Benchmark for CaSe (Fm-3m)

### Band gap
| source | value | notes |
|---|---|---|
| PBE0 | 3.94 eV | calculated |
| GW (G₀W₀@PBE) | 3.52 eV | calculated |
| MS2 | 2.52 eV | calculated |
| GGA-PBEsol | 1.91 eV | calculated |
| LDA (VWN) | 1.73 eV | calculated |
| DFT-LDA | 1.70 eV | calculated |
| measured | 3.85 eV | - |

### Direct gap
| source | value | notes |
|---|---|---|
| DFT-LDA | 2.70 eV | calculated |
| GW (G₀W₀@PBE) | 4.59 eV | calculated |
| GGA-PBEsol | 2.87 eV | calculated |
| LDA (VWN) | 2.73 eV | calculated |
| MS2 | 3.45 eV | calculated |
| PBE0 | 5.08 eV | calculated |
| measured | 4.9 eV | smallest direct gap, NaCl type, single crystal, 2 K, direct gap at X point |
| measured | 4.9 eV | smallest direct gap, at an unstated temperature |

### Density
| source | value | notes |
|---|---|---|
| DFT-LDA | 4.047 g/cm³ | calculated |
| measured | 3.82 g/cm³ | - |
| measured | 3.8 g/cm³ | cubic, 298 K |